Calculated properties

Compound; Symmetry; System; Method; Result; lab value
orthorhombic Ni3RhGe2(102) slab; Pmc2_1, no. 26; no spin; r²SCAN; specific surface energy 1.6 J/m^2; -
BaBS3; P1; -; r²SCAN+rVV10; magnetic moment 0.0 μB per atom; -
ZnMnO3; R-3; (01-12) surface; HSE06, as a correction to r²SCAN+rVV10; "ionization energy I from DFT-HSE06 7.47 eV; EA (HSE06) 4.09 eV"; -
beta-V2N; -; -; r²SCAN; "specific surface energy of the easiest face in its most favourable termination 2.38 J/m^2; WF of the most easily formed facet in its most stable termination 4.28 eV"; -
Cu3Au4In; I4/mmm; (114) surface; r²SCAN; specific surface energy 0.9 J/m^2; -
orthorhombic CaAg(010) slab; Cmcm, no. 63; -; r²SCAN; non-dissociative H2O adsorption energy with the r2SCAN functional -0.76 eV; -
orthorhombic ZnPdP2O7(010) slab; Imma, no. 74; -; r²SCAN; ionization energy 5.8 eV; -
monoclinic Na2In2SiS6(111) slab; Cc, no. 9; -; r²SCAN; specific surface energy 0.4 J/m^2; -
triclinic Sn7MoO16; P-1, no. 2; -; r²SCAN; B0 231 GPa; -
rutile IrO2(100) slab; -; -; r²SCAN; specific surface energy 2.4 J/m^2; -
trigonal La6Ir2Pt; P-31m, no. 162; -; GGA-PBEsol; magnetic moment 0.0 μB per atom; -
Gd2S3-type Sc2O3; -; -; r²SCAN; cell volume per atom 10 Å3/atom; Sc2O3 (Ia-3): volume = 11.89 Å³/atom (296 K, diffraction)
orthorhombic PdSeS; P2_12_12_1, no. 19; -; r²SCAN+rVV10; cell volume per atom 21 Å3/atom; -
tetragonal BeCdSi2P4; I-4, no. 82; -; DD-RSH-CAM with spin-orbit coupling; calculated band-gap energy 2.1 eV; -
rhombohedral ordered W0.875Mo0.125; R-3m, no. 166; point defect N_i; r²SCAN; "binding energy (BE) of one additional N atom -1.17 eV; effective volume of one added nitrogen atom 8.0 Å³; net spin moment change of the simulation cell after inserting one nitrogen atom 0.00 μB"; -
monoclinic Sr2AgIn3(31-2) slab; Cm, no. 8; -; r²SCAN; specific surface energy 0.7 J/m^2; -